Task: estimate the DFT (r2SCAN) result for the (10-10) Mo2Nb4W3 surface (P-3m1) (15.6 Å film).
Answer: work function 3.9 eV

Task: estimate the PET-OMAD-S (machine-learned potential) result for AsBaSb (P3m1) (remark: doubtful).
Answer: energy of formation -0.7 eV/atom

Q: What does hybrid DFT (HSE06) give for In substituting for Si in CaIrAl4Si2 (P4/mmm) (1 in 8)?
A: The density of states within about 0.4 eV of the Fermi level is 0.187 states/eV per atom.

Task: estimate the hybrid DFT (HSE06) result for As2Hg3S3Se10Zn12 (Cm) (middle pair) (remark: doubtful: the moment doesn't fit the electron count, so bands are partly filled on this k-mesh).
Answer: theoretical widest gap near the Fermi level 1.130 eV, theoretical gap between filled and empty levels 0.000 eV, net spin moment of the cell 1 μB and largest spin moment on one atom 0.169 μB

Task: estimate the DFT-PBEsol result for the (010) Bi3SbTe2 surface (C2/c) (7.0 Å film).
Answer: density of states within about 0.2 eV of the Fermi level 0.485 states/eV per atom

Task: estimate the r2SCAN+SOC result for MoTi5 (P-1).
Answer: volume 17 Å³/atom

Q: What does PBEsol+DMFT give for a neutral vacancy on the W sublattice (site 1 of 2) in Co3Rh3W2 (P-6m2) (24-atom cell)?
A: The largest lasting moment of a d shell in the paramagnet is 0.455 μB and the largest instantaneous moment of a d shell is 1.558 μB.

Q: What does DFT-PBEsol give for C4GeSi5 (Imm2)?
A: The density of states within about 0.4 eV of the Fermi level is 0.099 states/eV per atom and the energy of mixing from Ge3C2 and Si3C2 in the Imm2 structure is -64.93 meV/atom.

Measurements on Ge2SSe (alloy, Pnma) find a band gap of 1.28 eV (optical absorption).
Q: What does r2SCAN+rVV10 give for Ge2SSe (Pmn2_1)?
A: The theoretical widest gap near the Fermi level is 1.171 eV and the theoretical gap between filled and empty levels is 1.171 eV.

Task: estimate the PET-OMAD-S (machine-learned potential) result for a substitutional W impurity at the Al site in A15 AlNb3 (Pm-3n) (1 in 8).
Answer: substitution energy 0.6 eV

Q: What does r2SCAN+SOC give for a neutral vacancy on the Se sublattice (site 1 of 6) in Cd7Se6Te (R3m) (42-atom cell, from the pure elements) (remark: doubtful: it includes the strain energy of another functional's geometry)?
A: The defect formation energy is 3.0 eV.

Task: estimate the DFT (r2SCAN) result for a neutral Ga antisite on the Y site in Cu4Ga3PtY2 (P-4m2) (30-atom cell).
Answer: mean outward shift of the defect site's first shell of neighbours 0.016 Å and largest shift of a host atom 0.269 Å